Calculated properties

Task: estimate the PET-OMAD-S (machine-learned potential) result for the (110) surface of YHf4Ru5 [P4/mmm] (4.6 Å film).
Answer: surface energy 1.99 J/m2

Task: estimate the DFT-HSE06 result for stannite-type Cu2GeTe4Zn (remark: doubtful).
Answer: computed widest gap near the Fermi level 0.404 eV

Q: What does DFT-PBEsol give for a Cd3HgS3Se(010) slab [Cm] (slab thickness = 8.4 Å)?
A: The electron affinity is 4.42 eV.

Q: What does PET-OMat-S (machine-learned potential) give for Hf2ZrN2 [R3m]?
A: The lowest optical phonon at the zone centre (negative if imaginary) is 75.62 cm⁻¹.

Task: estimate the DFT-r2SCAN result for Ge2Ru3Sc3Si [P-62m].
Answer: lattice constant a 6.957 Å, lattice constant c 3.382 Å, density 7.160 g/cm³, mean distance to the nearest neighbour 2.572 Å and shortest distance between two atoms 2.409 Å

Task: estimate the rev-vdW-DF2 result for a Bi2MgSn(110) slab [I-42d] (slab thickness = 14.2 Å).
Answer: ionization energy 4.55 eV

Task: estimate the HSE03 result for an O2SnV(11-20) slab [R-3m] (slab thickness = 7.6 Å).
Answer: largest spin moment on one atom 2.090 μB

Q: What does DFT-r2SCAN give for substitutional Sb on the Ru site in Al2Ru [I4/mmm] (1 in every 9 substituted)?
A: The mean distance from the doped site to its 14 nearest neighbours is 2.926 Å and the change in volume per atom is 4.609 %.

Task: estimate the DFT-HSE06 result for a GaSc2Zn(110) slab [Fm-3m] (slab thickness = 9.3 Å).
Answer: computed band gap 0.00 eV

Task: estimate the rev-vdW-DF2 result for a GeSiTa4(101) slab [P4/mcc] (slab thickness = 5.9 Å).
Answer: work function 4.22 eV

Task: estimate the DFT-r2SCAN result for a HfRhScZn(110) slab [P4mm] (slab thickness = 9.1 Å).
Answer: computed band gap 0.00 eV

Task: estimate the DFT-HSE06 result for CoHfRhSc [F-43m].
Answer: net magnetic moment 0.27 μB/atom

Q: What does SG4 give for a BiTeY2(11-20) slab [R-3m] (slab thickness = 6.6 Å)?
A: The computed band gap is 0.00 eV.

Q: What does r2SCAN+SOC give for substitutional Hg on the In site in Cu2InRh [P4/mmm] (1 in every 8 substituted)?
A: The density of states within about 0.4 eV of the Fermi level is 0.281 states/eV per atom.

Task: estimate the BEEF-vdW result for CrPt14Rh [P4/mmm].
Answer: density of states within about 0.4 eV of the Fermi level 1.372 states/eV per atom, spin polarisation near the Fermi level 14.79 % and largest spin moment on one atom 2.564 μB

Q: What does DFT-PBEsol give for Pb2Bi2AsPO10 [P1]?
A: The longitudinal speed of sound in a polycrystal is 3.069 km/s, the transverse speed of sound in a polycrystal is 1.787 km/s and the elastic Debye temperature is 236.4 K.

Task: estimate the DFT-PBEsol result for substitutional vanadium on the Mo site in CrMn3Mo2 [R-3m] (1 in every 8 substituted).
Answer: density of states within about 0.4 eV of the Fermi level 1.358 states/eV per atom, spin polarisation near the Fermi level -0.34 %, net spin moment of the cell 1.03 μB and largest spin moment on one atom 0.079 μB

Task: estimate the rVV10 result for 1T-PdSe2 [P-3m1].
Answer: volume 21.1 Å³/atom
When PdSe2 (Pbca) is measured, the volume is 21.20 Å³/atom (diffraction).

Q: What does r2SCAN+rVV10 give for a two-dimensional (2D) nanosheet of stibnite S3Sb2 [Pnma] (thickness 1 layer)?
A: The ionization energy is 5.63 eV.

Q: What does DFT-PBEsol give for IrSi3Y [I4mm]?
A: The formation energy is -0.85 eV/atom.

Q: What does DFT-r2SCAN give for a slab model of the (111) surface of Br6K2V (thickness ≈ 12 Å, indices referred to the ordered cell, Ag substituted for the outermost K)?
A: The work function is 6.36 eV.

Task: estimate the DFT-r2SCAN result for the (100) surface of CsCuCoS2 [I-4m2] (3.8 Å film).
Answer: density of states within about 0.2 eV of the Fermi level 0.295 states/eV per atom and largest spin moment on one atom 1.513 μB

Task: estimate the r2SCAN+rVV10+SOC result for Zr substituting for Ca in Ca2IrPt3Si4 [C222] (1 in 6) (remark: doubtful: it includes the strain energy of another functional's geometry).
Answer: substitution energy 0.23 eV

Task: estimate the DFT-r2SCAN result for Sr5Bi2O2 [P4/mmm].
Answer: volume 29.1 Å³/atom

Q: What does DFT-r2SCAN give for substitutional Zr on the Sc site (next to 10 Al and 3 Cu) in Al4CuPdSc2 [Amm2] (1 in every 8 substituted)?
A: The density of states within about 0.4 eV of the Fermi level is 0.339 states/eV per atom.

Task: estimate the DFT-r2SCAN result for CoSc2Si2 [C2/m].
Answer: density of states within about 0.2 eV of the Fermi level 0.662 states/eV per atom

Task: estimate the DFT-PBEsol result for Ga substituting for Fe (next to 8 Fe) in Fe3Al [Fm-3m] (4.17% Ga).
Answer: density of states within about 0.4 eV of the Fermi level 1.020 states/eV per atom, spin polarisation near the Fermi level -27.98 %, net spin moment of the cell 42.93 μB and largest spin moment on one atom 2.429 μB

Q: What does mBEEF give for a SZr3(010) slab [Cmcm] (slab thickness = 5.0 Å)?
A: The density of states within about 0.2 eV of the Fermi level is 1.168 states/eV per atom.

Q: What does PET-OMat-S (machine-learned potential) give for Sn substituting for Al in BeLa3AlS7 [P63] (1 in 4)?
A: The substitution energy is 2.62 eV.

Q: What does DFT-r2SCAN give for MgPbSe3Sn [C2]?
A: The onset of strong absorption (10 per μm) is 1.673 eV, the reflectance at 589 nm is 43.37 %, the refractive index at 589 nm is 4.596, the extinction coefficient at 589 nm is 1.072, the refractive index at 193 nm is 1.557 and the extinction coefficient at 193 nm is 1.677.

Task: estimate the DFT-PBEsol result for Co3FeGa4 [P4/mmm].
Answer: elastic constant C13 154.8 GPa, elastic constant C33 292.3 GPa, elastic constant C44 125.7 GPa, largest spin moment on one atom 0.238 μB and Poisson's ratio (Hill average) 0.295

Q: What does DFT-r2SCAN give for substitutional Si on the P site in a sheet of GeP (1 in every 18 substituted) (remark: doubtful)?
A: The electron affinity is 5.10 eV.